DFT results

crystal; symmetry; system; functional; result; measured
Mg2Cd5Te7; R3m; -; PBEsol; calculated smallest direct gap 0.967 eV; -
hafnium molybdate (HfMo2O8); P-3m1; (0001) biaxial strain, ε = -1.2%; HSE06+D3; "calculated smallest direct gap 4.941 eV; energy relative to the unstrained cell 1.939 meV/atom; mean in-plane stress, positive in tension -1.602 GPa"; -
Sr3Bi2Se4Te2; R-3m; -; HSE06+D3(BJ); "calculated smallest direct gap 1.073 eV; hole mass (harmonic mean over directions) 0.541 m_e; shear modulus (Hill average) 28.65 GPa; Young's modulus (Hill average) 71.10 GPa; elastic constant C11 87.97 GPa; elastic constant C12 22.53 GPa"; -
MgZnO2; R3m; +3.6% biaxial strain in the (10-10) plane, other dimensions held; MS-B86bl; calculated smallest direct gap 1.591 eV; MgZnO2 (alloy, P63mc): band gap 4.5 eV (film)